According to PET-OMat-S (machine-learned potential), N6 Nb1 Ta1 Zn4 (C2, No. 5) has a Voigt–Reuss–Hill shear modulus of 51.24 GPa, a VRH Young's modulus of 137.7 GPa, a Poisson's ratio (Hill) of 0.343, a polycrystalline longitudinal sound velocity of 5.662 km/s, a polycrystalline transverse sound velocity of 2.767 km/s and a Debye temperature from elastic constants of 395.5 K.
According to HISS, Ca1 P1 S3 (R-3, No. 148) has a theoretical electronic band gap of 4.36 eV.
At the SevenNet-0 (machine-learned potential) level, Na3HF2 (Immm) shows a bulk modulus B of 32 GPa.
At the r²SCAN+SOC level, Ag4Au2TaNbS8 (P-4m2) (-3% biaxial strain in the (001) plane, other dimensions held) shows an E(ε) − E(0) of 10.78 meV/atom and a ⟨σ∥⟩ (tension positive) of -2.293 GPa.
According to HLE17, Cs2 Te4 Ti1 Zn1 (I-42m, No. 121) (remark: doubtful) has a harmonic mean of the directional hole effective masses of 2.222 m₀.
According to r²SCAN+SOC, Cd4 Se1 Te4 Zn1 (I-4m2, No. 119) has a conduction-band effective mass of 0.09 m₀.
At the DFT (PBEsol) level, Bi3 In4 Sb1 Sn4 (P-43m, No. 215) shows a mean atomic volume of 32.3 Å3/atom.
At the SG4 level, Hf2 Pb1 (Cmcm, No. 63) shows a theoretical electronic band gap of 0.00 eV.
At the HSE06 hybrid DFT level, zinc-blende cadmium telluride (F-43m, No. 216) (strained +1.5% in shear between [001] and [110]) shows a theoretical lowest direct bandgap of 1.464 eV, an E(ε) − E(0) of 0.509 meV/atom and a shear stress component of 0.307 GPa. When unstrained CdTe (F-43m) is measured, the band gap is 1.51 eV (single crystal, 300 K, optical absorption).
At the r2SCAN meta-GGA level, MAX-phase V2CGa shows a phonon-limited basal-plane resistivity at 300 K of 17.67 micro-ohm cm, a phonon-induced electrical resistivity in the c direction at 300 K of 42.73 micro-ohm cm, an electron-phonon coupling constant λ of 0.324 and an electronic MFP λe (T = 300 K) of 5.733 nm.
According to DD-r²SCANH, Ba2InTaO6 (Fm-3m) has a theoretical electronic band gap of 6.69 eV.
At the DFT (PBEsol) level, VPtGa (P-62m) shows an elastic tensor component C13 of 125.9 GPa, an elastic tensor component C33 of 299.5 GPa, an elastic tensor component C44 of 69.31 GPa, a largest on-site spin moment of 0.417 μ_B, a Poisson's ratio (Hill) of 0.347 and a polycrystalline longitudinal sound velocity of 4.874 km/s.
At the DFT-LDA level, Cd1 Cs1 P1 (P-6m2, No. 187) shows a mean atomic volume of 29.7 Å3/atom.
At the DFT-LDA level, Ga1 H1 Li1 (R-3m, No. 166) (remark: doubtful: it includes the strain energy of another functional's geometry) shows an E_form of -0.24 eV/atom.
At the r2SCAN meta-GGA level, Cd1 Mg3 S8 Zn4 (P3m1, No. 156) shows a frequency of the lowest Γ-point optical mode (negative values denote imaginary frequencies) of 29.07 cm^-1, an average κL at 300 K of 9.264 W/m-K, a κL perpendicular to c at 300 K of 11.39 W/m-K, a c-axis lattice thermal conductivity at 300 K of 5.022 W/m-K and a direction-averaged lattice contribution to the thermal conductivity at 300 K with every element isotopically pure of 9.673 W/m-K.
According to HSE06 hybrid DFT, Rh2 Si2 Zn1 (P4/mbm, No. 127) has an E_form of -0.62 eV/atom.